Crystal  Space group  System  Functional  Remark  Result  observed
AgPb  Pm-3m, cubic  neutral missing silver atom, Ag-rich case, periodic cell with 32 atoms  PET-MAD-S 1.6 (machine-learned potential)  -  formation energy -0.45 eV  -
AlB2-type NbB2  P6/mmm, hexagonal  neutral missing niobium atom, 24-atom supercell  AM05  -  density of states within about 0.4 eV of the Fermi level 0.254 states/eV per atom  -
HfSn2Te5Se  -  2D slab  DFT-r2SCAN  -  density of states within about 0.4 eV of the Fermi level 0.309 states/eV per atom  -
MnP-type NiSi  Pnma  (110) surface, 5.6 Å film  DFT-PBEsol  -  mean distance to the nearest neighbour 2.190 Å; distance between the film's outermost nuclei 4.788 Å; shortest distance between two atoms 2.137 Å  -
ordered GaTe0.25Se0.5S0.25  P3m1, trigonal  neutral gallium interstitial, supercell size: 32 atoms, reference: pure elements  PET-OMat-S (machine-learned potential)  doubtful: it includes the strain energy of another functional's geometry  formation energy 1.17 eV  -
CoNiSi2  Pmc2_1, orthorhombic  (010) surface plane, 5.8 Å thick film  DFT-r2SCAN  -  work function 4.30 eV  -
Ba3ZrSn2O9  P4/mmm, tetragonal  oxygen-site nitrogen (site 1 of 4), on 1 of 18 sublattice sites  DFT-PBEsol  doubtful  largest spin moment on one atom 0.513 μB  -
Ni2AuBi  Fm-3m, cubic  (110) surface plane, 8.9 Å thick film  DFT-PBEsol  -  work function 4.53 eV  -
In3GaAl2N6  P3m1, trigonal  indium-site zinc (site 3 of 3), on 1 of 9 sublattice sites  DFT-HSE06  -  theoretical widest gap near the Fermi level 1.326 eV; theoretical gap between filled and empty levels 0.000 eV  -
PbSi5C6  P3m1, trigonal  -  DFT-PBE  -  theoretical widest gap near the Fermi level 0.266 eV; theoretical gap between filled and empty levels 0.266 eV  -
Ga2Al4As3Sb3  Cm, monoclinic  -  DFT-r2SCAN  -  lattice constant a 18.18 Å; lattice constant b 4.191 Å; lattice constant c 8.395 Å; β of the conventional cell 103.3 °  -
Mg3Zn2CdS3Se3  P31m, trigonal  -  DFT-PBEsol  -  volume 23.4 Å³ per atom  -
Heusler LiPd2Ge  Fm-3m  (110) surface, 8.5 Å film  PET-OMAD-S (machine-learned potential)  -  surface energy 0.91 J/m²  -
black As  -  2D slab, 2 ML  DFT (LDA)  -  electron affinity 4.30 eV  -
wurtzite InN  P63mc  (11-20) surface, 9.0 Å film  DFT-PBE  -  ionization potential 5.33 eV  -
TiMoP2  Imm2, orthorhombic  phosphorus-site chlorine (next to 4 Mo and 2 Ti), on 1 of 18 sublattice sites  DFT-PBEsol  -  substitution energy 1.86 eV  -
Li5Al4  C2/m, monoclinic  aluminum-site lead (next to 3 Al and 11 Li), on 1 of 32 sublattice sites  PET-MAD-S 1.6 (machine-learned potential)  -  substitution energy -0.12 eV  -
HfO2  Pca21  (100) surface, 10.4 Å film  HSE06@PBE  -  ionization potential 8.33 eV  -
ordered Hf0.5Zr0.5  P-6m2, hexagonal  zirconium-site yttrium, on 1 of 18 sublattice sites  DFT-PBE  -  substitution energy 0.36 eV  -
corundum-type In2O3  R-3c, rhombohedral  -  DFT (LDA)  -  lattice constant a 5.452 Å; lattice constant c 14.34 Å; density 7.495 g/cm³; mean distance to the nearest neighbour 2.105 Å; shortest distance between two atoms 2.105 Å  a = 5.487, c = 14.51 Å (α, corundum), density 7.31 g/cm³ (rhombohedral)
LaAu2Si2  I4/mmm  neutral Si-on-Au antisite, 25-atom cell  DFT-PBE  -  mean outward shift of the defect site's first shell of neighbours -0.007 Å; largest shift of a host atom 0.043 Å  -
ordered CaGeSe1.5Te1.5  Cm, monoclinic  (010) surface plane, 9.6 Å thick film  PW91  -  electron affinity 3.90 eV  -
Ga3P2As  P3m1  (11-20) surface, 5.8 Å film  DFT-PBEsol  -  electron affinity 5.01 eV  -
ordered Sn0.25Si0.25Ge0.5  R3m, rhombohedral  silicon-site boron, on 1 of 7 sublattice sites  DFT (LDA)  -  substitution energy 1.04 eV  -
CdIn4As4S  R3m, rhombohedral  (11-20) surface plane, 8.7 Å thick film  PBE+D3(BJ)  -  ionization potential 5.05 eV  -
Cd3S2Se  P-3m1  As substituting for S, 1 in 8  DFT-r2SCAN  -  substitution energy 2.18 eV  -
YAlO3 perovskite  -  -  DFT (LDA)  doubtful: it includes the strain energy of another functional's geometry  formation energy -3.84 eV per atom  formation enthalpy -1813.4 kJ/mol (perovskite, 298 K)
Na3PS4  I-43m, cubic  -  HSE06@PBE  -  theoretical band gap 3.31 eV  Na3PS4 (P-421c): band gap 4.05 eV (powder, UV-vis diffuse reflectance)
AgAuAs2O6  C2/c  -  DFT-PBE  doubtful: the cell and its end members may not have kept one structure  energy of mixing from AgAsO3 and AuAsO3 in the C2/c structure -7.698 meV/atom  -
ordered Hf0.5Zr0.5O2  P2_1/m, monoclinic  (010) surface plane, 7.2 Å thick film  DFT-PBEsol  -  surface energy 1.14 J/m²  -
PtNiGeSi  Pmn2_1, orthorhombic  -  SevenNet-0 (machine-learned potential)  without LO-TO splitting  highest zone-center phonon frequency 373 cm⁻¹  -
HfGeO4  I4_1/a, tetragonal  hafnium-site scandium, on 1 of 4 sublattice sites  DFT-PBE  -  theoretical gap between filled and empty levels 0.000 eV  -